First-principles data

crystal; space group; method; result; experimental value
Ba4Hf3PoO12; I4/m; HSE06; "calculated Eg^dir 4.51 eV; calculated band-gap energy (incl. SOC) 3.35 eV; crystal density 8.18 g/cm3; signed distance to the hull of all other phases (positive above) 21 meV/atom"; -
monoclinic PSeCl; P2₁/c, #14; an optimally tuned hybrid (PBE-based); "short-range HFX fraction αSR (tuned) 30.5 %; spread of the Wannier function used for tuning 2.35 Å²"; -
hexagonal LaGaAl; P6̄m2, #187; r2SCAN; volume 24.7 Å^3/atom; -
KCu3Te2; C2/m; r2SCAN+rVV10; volume 22.8 Å^3/atom; volume 23.66 Å³/atom (diffraction)
monoclinic Nd₆Ti₈O₂₅; C2/c, #15; r2SCAN; "optical permittivity ε_opt 5.38; lowest zone-centre optical mode frequency -31 1/cm; highest Γ-point phonon frequency including LO–TO splitting 1036 1/cm"; -
tetragonal hafnium zirconate (HfZrO₄); P4̄m2, #115; r2SCAN; εs 75.0; Hf0.5Zr0.5O2 (alloy, Pca21): static permittivity 33.66 (at 100 kHz, 12 nm ALD ferroelectric film between TiN electrodes, annealed at 500 °C, from butterfly-shaped voltage sweep, capacitance-voltage)
cubic Ca₃AlN; Pm3̄m, #221; phonons alone in r2SCAN, at 300 K; mean free path of conduction electrons at 300 K with the r2SCAN meta-GGA 6.2 nm; -
tetragonal Na₂CaSbH; P4/mmm, #123; r2SCAN+rVV10; calculated VBM–CBM gap 0.89 eV; -
scheelite-type HfSiO4; I41/a; HSE06; calculated VBM–CBM gap 6.73 eV; HfSiO4 (amorphous): band gap 6.0 eV
Rb3Nb3O6(BO3)2; P31m; r2SCAN; ΔEf -2.74 eV/atom; -
tetragonal CuGaCl₄; P4̄2c, #112; r2SCAN; volume 24.9 Å^3/atom; volume 24.90 Å³/atom (288 K, diffraction)
orthorhombic TlCaF₃; Pnma, #62; r2SCAN; net magnetization 0.00 μB per atom; -
hexagonal BaSrAu₂Sb₂; P6̄m2, #187; isotropic Eliashberg theory in PBEsol; Tc (isotropic Migdal–Eliashberg) 0.0 K; -
Sr2ZnWO6; I4/m; r2SCAN; conduction-band effective mass 2.01 m₀; -
PbThV2O8; I-4m2; r2SCAN; conduction-band effective mass 1.58 m₀; -
orthorhombic CsLaCdTe₃; Cmcm, #63; r2SCAN; "crystal density 5.18 g/cm3; signed distance to the hull of all other phases (positive above) -21 meV/atom; atomization energy per atom 3.47 eV/atom"; density 5.404 g/cm³ (orthorhombic, calculated from X-ray cell)